Computed values

When B2 osmium monosilicide is calculated with PET-OMAD-S (machine-learned potential), the volume is 12.6 Å³ per atom. When OsSi (P213) is measured, the volume is 13.22 Å³/atom (diffraction).

We ran PBE+U on Fe4B6O15 (R3, no. 146) and found that its lattice constant a is 12.21 angstrom and its c lattice constant is 6.692 angstrom.

We ran PBE+D3(BJ) on LiF2H (R-3m, no. 166) (under biaxial strain of -2% in the (0001) plane) and found that its volume is 8.2 Å³ per atom.

We ran DFT-LDA on CuCr2Se4 (Fd-3m) and found that its DOS near EF (about ±0.4 eV) is 0.378 states/eV per atom, its electron spin polarization in an energy window around EF is 63.21 % and its maximum site-projected spin moment is 2.482 Bohr magnetons. In the lab, it shows an ordered moment of 2.81 μB (for Cr, neutron diffraction).